First-principles data

| formula | symmetry | case | method | remark | result | lab value |
|---|---|---|---|---|---|---|
| CaSeS | Cc | - | LDA | - | Voigt–Reuss–Hill shear modulus 24.58 GPa; Young's modulus (Voigt–Reuss–Hill average) 64.07 GPa | - |
| Fe2PtPd | I4/mmm | - | WC | - | magnetization M 1.66 μ_B/atom | - |
| BiGe2SbTe5 | P3m1 | - | PBE+rVV10L | doubtful: it includes the strain energy of another functional's geometry | heat of formation -0.13 eV per atom | - |
| VZrS2Se2 | - | isolated sheet | PW91 | - | magnetization M 0.18 μ_B/atom | - |
| GaY2BN4 | Pmm2 | - | HSE06@PBE | - | calculated smallest valence-to-conduction band gap at the same k-point 1.271 eV | - |
| Pb2SnSe3 | I4/mmm | under 1 GPa | PBEsol | - | V/N 27.1 Å3/atom | - |
| InGa2P3 | P3m1 | - | PW91 | - | calculated E_gap 0.96 eV | - |
| NbSSe | P-6m2 | - | LDA | - | N(E) within ~0.2 eV of E_F 0.853 states/eV per atom | - |
| HfTi3Si8 | Amm2 | - | PET-OMAD-S (machine-learned potential) | - | Voigt–Reuss–Hill shear modulus 96.09 GPa; Young's modulus (Voigt–Reuss–Hill average) 232.2 GPa; ν (Hill average) 0.208; longitudinal sound velocity v_l (polycrystalline) 7.051 km s⁻¹; speed of sound (shear waves, polycrystal) 4.281 km s⁻¹; θ_D from the mean sound velocity 578.5 K | - |
| Y2GeSiO7 | Cm | +1% uniaxial strain along [001] | PBEsol | - | length of lattice vector a 6.895 Å; unit cell dimension b 9.004 Å; c 4.895 Å; theoretical density 4.363 g/cm3; mean nearest-neighbour (NN) spacing 1.784 Å; minimum first-shell distance around Y 2.204 Å | - |
| WSeO6 | P4/mmm | - | PET-OMat-S (machine-learned potential) | - | bulk modulus 146 GPa | - |
| γ-GaSe | R3m | - | HSE06 | - | calculated E_gap 1.58 eV | band gap = 2.0 eV |
| TiVO4 | Cmmm | -0.5% (010) biaxial strain | PET-OMat-S (machine-learned potential) | - | E(ε) − E(0) 0.901 meV per atom; direction-averaged in-plane stress σ_ip (positive for tension) -2.787 GPa | - |
| Al3PSb2 | P3m1 | on the lattice of Ga3PSb2 | HSE06 | - | calculated E_gap 1.03 eV | - |
| ordered HgBr0.5I0.5 | I4mm | (110) plane strained biaxially by +3%, remaining dimensions unchanged | PBE0@PBE | - | calculated E_gap 3.06 eV | - |
| ordered ScGa0.5Al0.5O3 | P-6m2 | - | PW91 | - | average electron effective mass 0.55 mₑ | - |
| Ba2Mg2FeF10 | C2/m | - | r²SCAN | - | magnetization M 0.27 μ_B/atom | - |
| ordered In0.6Ga0.4As0.4Sb0.6 | Cm | under uniaxial strain of +1.5% in the [100] direction | SevenNet-l3i5 (machine-learned potential) | - | V/N 31.2 Å3/atom | - |
| LuLaTe6 | - | isolated sheet, -1.2% equibiaxial in-plane strain | PBEsol | doubtful | work function 4.73 eV | - |
| GeSi3C6 | R3m | at 2 GPa | vdW-DF-cx | doubtful | N(E) within ~0.2 eV of E_F 0.175 states/eV per atom | - |
| PtCu3Al8 | C222 | +0.75% biaxial strain in the (001) plane | EAM (force field) | - | V/N 16.1 Å3/atom | - |
| ZrMoO5 | Pm | - | MACE-MPA-0 (machine-learned potential) | - | V/N 14.6 Å3/atom | - |
| CoIrNi2Si4 | Pm | - | SevenNet-l3i5 (machine-learned potential) | without LO-TO splitting | highest phonon wavenumber at q = 0 (without LO–TO splitting) 399 1/cm | - |
| PbFCl | F-43m | - | r²SCAN | - | V/N 23.3 Å3/atom | PbFCl (P4/nmm): volume = 20.31 Å³/atom (diffraction) |
| W4Mo2Ir3Ag3 | Pm | -2% (001) biaxial strain | PET-OMAD-S (machine-learned potential) | - | V/N 14.9 Å3/atom | - |
| In5GaN6 | Cm | - | PBEsol | doubtful: the gap is so narrow that the bands may be crossed or inverted | calculated E_gap 0.12 eV | - |
| fcc Co | - | - | r²SCAN | - | θ_D from the mean sound velocity 515.7 K | Debye temperature = 410 K (cubic) |
| ordered W0.5Mo0.5Se2 | P-6m2 | - | rVV10 | - | theoretical density 7.719 g/cm3; mean nearest-neighbour (NN) spacing 2.572 Å; length of lattice vector a 3.354 Å; c 13.15 Å; avg. NN distance at the Se site (3 neighbors) 2.572 Å | - |
| rock-salt CaS | Fm-3m | - | r²SCAN | - | calculated E_gap 2.81 eV | band gap = 4.41 eV |
| Na2VAlO4 | C2/m | spins alternating (110) planes | PBE | - | magnetization M 0.00 μ_B/atom | - |
| Ti3SiO8 | C2/m | - | SevenNet-0 (machine-learned potential) | - | heat of formation -2.92 eV per atom | - |
| InAlP2 | P-4m2 | +0.8% uniaxial strain along [001] | LDA | - | V/N 22.2 Å3/atom | - |